Computed values

TASK gives Bi₂Sb₄SeTe₈ (P3m1) a calculated widest gap near the Fermi level of 0.522 eV and a calculated gap between filled and empty levels of 0.522 eV. HSE predicts that Ca₂O₆PbZr (R3) has a calculated widest gap near the Fermi level of 4.130 eV and a calculated gap between filled and empty levels of 4.130 eV. rVV10 predicts that a neutral Li interstitial in Sn3Br2I4 (P-3m1) (36-atom cell) has a calculated widest gap near the Fermi level of 1.578 eV and a calculated gap between filled and empty levels of 0.000 eV. r2SCAN+D3(BJ)-ATM gives the point defect Si_{P} in InNa₃O₈P₂ (C2/m) (sublattice concentration 1/8) a calculated widest gap near the Fermi level of 3.712 eV and a calculated gap between filled and empty levels of 0.619 eV. HSE gives the point defect Al_{Zn} (site 1 of 2) in As₃Sr₂Zn₂ (C2/m) (sublattice concentration 1/12) a calculated widest gap near the Fermi level of 0.518 eV and a calculated gap between filled and empty levels of 0.000 eV. DD-RSH-CAM predicts that the neutral point defect Ti_{Sc} (site 2 of 4) in HfO₁₀Sc₄Ti (Cm) (periodic cell with 48 atoms) (remark: doubtful) has a calculated widest gap near the Fermi level of 3.528 eV. Measurements on undoped Lu3Al5O12 (garnet, Ia-3d) find an optical gap of 7.5 eV (Ce3+-activated phosphor host). MS2 gives Hf substituting for Lu in Lu3Al5O12 (Ia-3d) (1 in 12) a calculated widest gap near the Fermi level of 4.311 eV and a calculated gap between filled and empty levels of 0.398 eV. SCAN+rVV10 gives Pb substituting for Ga (site 2 of 2) in Ga3Al4BN8 (Cm) (1 in 12) a calculated widest gap near the Fermi level of 1.979 eV and a calculated gap between filled and empty levels of 0.380 eV. r2SCAN+D3(BJ)-ATM gives a neutral Sc vacancy in a sheet of ScBiTe3 (35-atom cell) a calculated widest gap near the Fermi level of 1.119 eV and a calculated gap between filled and empty levels of 0.177 eV. r2SCAN+D3(BJ) predicts that the point defect Ti_{Zn} in kesterite Cu₂S₄SnZn (sublattice concentration 1/5) has a calculated widest gap near the Fermi level of 0.519 eV and a calculated gap between filled and empty levels of 0.000 eV. optPBE-vdW gives a neutral Ga interstitial in CsFeGaF6 (P312) (27-atom cell) a calculated widest gap near the Fermi level of 1.360 eV and a calculated gap between filled and empty levels of 0.000 eV. GGA-PBEsol gives Al₃GaIn₃N₇ (Cm) a calculated widest gap near the Fermi level of 0.940 eV and a calculated gap between filled and empty levels of 0.940 eV. HISS predicts that the point defect Pt_{Ir} in Cs₃IrO₄ (I4/mmm) (sublattice concentration 1/4) has a calculated widest gap near the Fermi level of 2.231 eV, a calculated gap between filled and empty levels of 2.231 eV, a net spin moment of the cell of 9 μB and a largest spin moment on one atom of 1.089 μB. HSE predicts that a neutral Al vacancy in GaAlBN3 (Cc) (36-atom cell) has a calculated widest gap near the Fermi level of 2.740 eV, a calculated gap between filled and empty levels of 0.716 eV, a net spin moment of the cell of 3 μB and a largest spin moment on one atom of 0.571 μB. HSE gives the point defect Fe_{Mn} (site 1 of 2) in Cs₂Mn₃Se₄ (Ibam) (sublattice concentration 1/12) (remark: not the ground state) a calculated widest gap near the Fermi level of 2.314 eV, a calculated gap between filled and empty levels of 2.314 eV, a net spin moment of the cell of 59 μB and a largest spin moment on one atom of 4.591 μB. Experimentally, GeO2 (P42/mnm) has a band gap of 4.6 eV (rutile, single crystal, spectroscopic ellipsometry). optB88-vdW predicts that rutile GeO₂ (P4₂/mnm) has a calculated widest gap near the Fermi level of 1.948 eV and a calculated gap between filled and empty levels of 1.948 eV. GGA-PBEsol gives the neutral point defect Cs_{Sr} in AsCs₂SbSr₂ (P4mm) (periodic cell with 24 atoms) a calculated widest gap near the Fermi level of 0.930 eV and a calculated gap between filled and empty levels of 0.000 eV. GGA-PBEsol predicts that the neutral point defect V_{Cd} (site 2 of 5) in Cd₅S₅SeZn (Cm) (periodic cell with 36 atoms) has a calculated widest gap near the Fermi level of 1.174 eV and a calculated gap between filled and empty levels of 0.000 eV. LC-ωPBE predicts that W substituting for Re (7-fold site) in ReI3 (P21/m) (1 in 6) (remark: doubtful: the cells may be in different spin or electronic states, so their differences needn't come from the stated change) has a calculated widest gap near the Fermi level of 5.526 eV, a calculated gap between filled and empty levels of 5.526 eV and a largest spin moment on one atom of 0.936 μB. HSE gives the point defect Ti_{La} in CFLaN₂ (Cmcm) (sublattice concentration 1/6) a calculated widest gap near the Fermi level of 3.113 eV, a calculated gap between filled and empty levels of 3.113 eV, a net spin moment of the cell of 1 μB and a largest spin moment on one atom of 0.834 μB. HSE gives Mo₃S₄Te₄W (Cm) a calculated widest gap near the Fermi level of 1.018 eV and a calculated gap between filled and empty levels of 1.018 eV. Measurements on undoped CuInS2 (chalcopyrite) find a band gap of 1.5 eV (direct, rounded value). HSE gives the point defect Sb_{In} in CuAu-ordered CuInS₂ (P4̄m2) (sublattice concentration 1/8) a calculated widest gap near the Fermi level of 1.336 eV and a calculated gap between filled and empty levels of 1.336 eV. rVV10 predicts that Ge substituting for Bi in a sheet of SnBiSbTe4 (1 in 4) has a calculated widest gap near the Fermi level of 0.673 eV and a calculated gap between filled and empty levels of 0.000 eV. DD-r2SCANH predicts that CrNa₂O₄Sc (P2/m) has a calculated widest gap near the Fermi level of 5.431 eV, a calculated gap between filled and empty levels of 5.431 eV and a largest spin moment on one atom of 2.908 μB. HSE predicts that Se substituting for P (site 1 of 4) in In2PAs (Cm) (1 in 8) has a calculated widest gap near the Fermi level of 0.579 eV and a calculated gap between filled and empty levels of 0.000 eV. HSE gives the neutral point defect Oᵢ in GaInN₃Sc (C2) (periodic cell with 36 atoms) a calculated widest gap near the Fermi level of 3.114 eV and a calculated gap between filled and empty levels of 3.114 eV. DD-r2SCANH gives H₆RhY (R3̄m) a calculated widest gap near the Fermi level of 2.061 eV and a calculated gap between filled and empty levels of 2.061 eV. When undoped AlCuSe2 (chalcopyrite, I-42d) is measured, the band gap is 2.71 eV. r2SCAN50 gives the point defect P_{Cu} in chalcopyrite AlCuSe₂ (sublattice concentration 1/10) a calculated widest gap near the Fermi level of 3.986 eV and a calculated gap between filled and empty levels of 3.986 eV. vdW-DF-cx predicts that Br₉CsHf₂ (P2/c) has a calculated widest gap near the Fermi level of 3.050 eV and a calculated gap between filled and empty levels of 3.050 eV. HSE gives the point defect Mg_{Nb} in rhombohedral KNbO₃ (R3m) (25% Mg doping) a calculated widest gap near the Fermi level of 2.441 eV, a calculated gap between filled and empty levels of 0.854 eV, a net spin moment of the cell of 3 μB and a largest spin moment on one atom of 0.776 μB. Experiment gives undoped LaZrNO2 (Pnma) a band gap of 2.8 eV. HSE gives P substituting for N in LaZrNO2 (Pnma) (1 in 8) a calculated widest gap near the Fermi level of 2.577 eV and a calculated gap between filled and empty levels of 2.577 eV. HSE predicts that Na2CdSnO4 (P2/m) has a calculated widest gap near the Fermi level of 2.807 eV and a calculated gap between filled and empty levels of 2.807 eV.